Within PBEsol, HfZr3S8 [P1] is found to have a hole effective mass m$_{h}$* harmonically averaged over directions of 0.430 mₑ.
tetragonal ordered Zn$_{2}$Sn$_{0.5}$Si$_{0.5}$O$_{4}$ [I-4] ((110) in-plane biaxial strain of -0.5%) was studied in rigid-ion Morse (force field), where its E(ε) − E(0) equals 0.345 meV per atom and its mean biaxial stress (tension positive) equals -0.896 GPa.
monoclinic TiZr$_{4}$HfN$_{6}$ [Pm] was studied in r²SCAN (remark: doubtful: it includes the strain energy of another functional's geometry), where its E$_{form}$ equals -1.96 eV atom⁻¹.
Within PET-OMAD-S+D3(BJ) (machine-learned potential), BiSbSe2Te [R3m] (+2.4% biaxial strain in the (0001) plane) is found to have a volume of 27.6 A^3/atom.
orthorhombic BC$_{2}$P [P222$_{1}$] was studied in GW (G0W0@PBE), where its calculated VBM–CBM gap equals 1.54 eV.
Within PET-OMat-S (machine-learned potential), cubic AgCo [Pm-3m] is found to have a volume of 14.4 A^3/atom.
baddeleyite-type NbNO [P21/c] (+3% biaxial strain in the (001) plane) was studied in PBEsol, where its a equals 5.102 angstrom, its unit-cell parameter b equals 5.167 angstrom, its c-axis length equals 5.082 angstrom, its mass per unit volume equals 6.221 g/cm³, its average distance from each atom to its closest neighbor equals 2.048 angstrom and its shortest bond length from Nb to its first coordination sphere equals 2.038 angstrom. Experiment gives NbNO (P21/c) a = 4.97, b = 5.033, c = 5.193 Å (298 K, X-ray diffraction, on the paper's own axes).
Within r2SCAN+D3(BJ), monoclinic AgSbCl$_{4}$ [C2/m] is found to have a calculated min. direct gap of 1.916 eV.
tetragonal ordered Rb$_{0.5}$K$_{0.5}$FeF$_{3}$ [P4/mmm] was studied in r²SCAN, where its net spin moment equals 0.00 μB per atom.
Within LAK, tetragonal TiAl$_{2}$PbO$_{6}$ [I-42m] (remark: doubtful) is found to have a hole effective mass m$_{h}$* harmonically averaged over directions of 0.854 mₑ.
Within PBE, rhombohedral In [R-3m] (remark: doubtful: it relaxed to a cell whose proportions differ from the given one's by over 8%) is found to have a volume of 27.4 A^3/atom. In experiments on In (I4/mmm), the volume is 26.14 Å³/atom (diffraction).
monoclinic WSTe [Pm] was studied in r²SCAN (remark: doubtful: it includes the strain energy of another functional's geometry), where its E$_{form}$ equals -0.44 eV atom⁻¹.
Within r²SCAN, tetragonal ordered Hf$_{0.25}$Zr$_{0.5}$Ti$_{0.25}$O$_{2}$ [I-42m] is found to have a calculated min. direct gap of 4.064 eV.
TiTa2Nb2N5 [R-3m] was studied in vdW-DF-cx, where its E$_{form}$ equals -1.52 eV atom⁻¹.
orthorhombic ordered RbCaCl$_{2.5}$Br$_{0.5}$ [Cmmm] (cell parameters taken from Cs$_{2}$Ca$_{2}$Cl$_{5}$Br) was studied in PBE0@PBE, where its calculated min. direct gap equals 6.703 eV.
tetragonal CrCuBaYO$_{5}$ [P4mm] was studied in PBEsol, where its a equals 3.855 angstrom, its c-axis length equals 7.505 angstrom, its mass per unit volume equals 6.280 g/cm³ and its average distance from each atom to its closest neighbor equals 2.048 angstrom.